* CuIr2Zr2 [No. 15], on the lattice of Zr2Co2Cu: HSE06 DOS near EF (about ±0.2 eV) 0.492 states/eV per atom
* PtHf3 [No. 223]: SCAN DOS near EF (about ±0.2 eV) 1.073 states/eV per atom
* zinc telluride (ZnTe) [No. 160]: HSE06 volume per atom 29.0 Å³ per atom [lab value: ZnTe (F-43m): volume = 28.22 Å³/atom (diffraction)]
* CrCo [Pm-3m], on the lattice of CrAl: r²SCAN DOS near EF (about ±0.4 eV) 1.142 states/eV per atom, electron spin polarization in an energy window around EF -32.80 %, G_Hill 49.74 GPa, polycrystalline Young's modulus (Hill) 96.29 GPa, largest local magnetic moment (spin contribution) 3.444 μ_B, νH -0.032
* corundum-type Ta2Mg4O9, P-3c1 order with 50% unlike pairs: HSE06@PBE computed direct band gap 6.183 eV
* ZnSe [P63mc]: MACE-MPA-0 (machine-learned potential) volume per atom 23.8 Å³ per atom [lab value: ZnSe (F-43m): volume = 22.76 Å³/atom (diffraction)]
* TiCu2MgTe4 [No. 82]: MACE-MPA-0 (machine-learned potential) G_Hill 10.50 GPa, polycrystalline Young's modulus (Hill) 29.12 GPa, C11 53.28 GPa, C12 37.10 GPa, C13 38.04 GPa, C33 51.33 GPa
* Au5W [No. 189]: r²SCAN DOS near EF (about ±0.2 eV) 0.571 states/eV per atom
* Zn2Ag2Ca3P4 [No. 164]: r²SCAN lattice parameter a 4.212 Å, cell length c 14.51 Å, ρ 4.398 g/cm^3, average distance from each atom to its closest neighbor 2.610 Å
* fcc argon [No. 225]: sX-LDA computed Eg 9.72 eV [lab value: band gap = 14.16 eV (solid)]
* Ti3GeO [No. 63]: r²SCAN ρ 5.767 g/cm^3, average distance from each atom to its closest neighbor 2.210 Å, lattice parameter a 3.232 Å, length of lattice vector b 10.34 Å, cell length c 8.003 Å, average of the 2 shortest interatomic distances from the Ti site 2.137 Å
* HgPb2Te2Cl2 [No. 12]: HSE06 (remark: doubtful: it relaxed to a cell whose proportions differ from the given one's by over 8%) heat of formation -0.60 eV atom⁻¹
* PdRh2Ir4Cr [No. 115]: PET-OMat-S (machine-learned potential) (remark: without LO-TO splitting) highest-frequency Γ mode without LO–TO splitting 230 cm⁻¹
* lithium tetraselenophosphate (Li3PSe4) [No. 121]: PET-OMAD-S (machine-learned potential) G_Hill 7.79 GPa, polycrystalline Young's modulus (Hill) 21.47 GPa, C11 38.41 GPa, C12 24.34 GPa, C13 27.01 GPa, C33 31.01 GPa
* Ag2CsRbTe2 [No. 164]: PET-MAD-S 1.6 (machine-learned potential) minimum optical phonon frequency ω_min at the Γ point (imaginary modes negative) 35.87 cm⁻¹
* Ge2Si3 [No. 74], +2% biaxial strain in the (010) plane: MACE-MPA-0 (machine-learned potential) volume per atom 22.0 Å³ per atom
* SnK2SeTe [No. 11]: HSE06 volume per atom 39.9 Å³ per atom
* TiCu2MgS4 [No. 82]: HSE06 lattice parameter a 5.401 Å, cell length c 10.86 Å, ρ 3.433 g/cm^3, average distance from each atom to its closest neighbor 2.309 Å
* rock-salt neptunium monosulfide, +0.8% biaxial strain in the (001) plane: HSE12s computed Eg 0.00 eV
* Yb2Co3NiSi4 [C222]: HSEsol computed Eg 0.00 eV
* In2Cu2Au [No. 107]: optB88-vdW DOS near EF (about ±0.2 eV) 0.350 states/eV per atom
* Mo2HfSe8 [No. 164]: HSE06+D3 volume per atom 29.1 Å³ per atom
* Co2Pt2PdNi [P4mm], +0.75% biaxial strain in the (001) plane: AM05 DOS near EF (about ±0.2 eV) 1.154 states/eV per atom, electron spin polarization in an energy window around EF -63.17 %, largest local magnetic moment (spin contribution) 1.879 μ_B
* Al5GaInSb7 [No. 160]: HSE06 ρ 4.622 g/cm^3, average distance from each atom to its closest neighbor 2.677 Å, lattice parameter a 4.396 Å, cell length c 75.45 Å, average of the 4 shortest interatomic distances from the Sb site 2.694 Å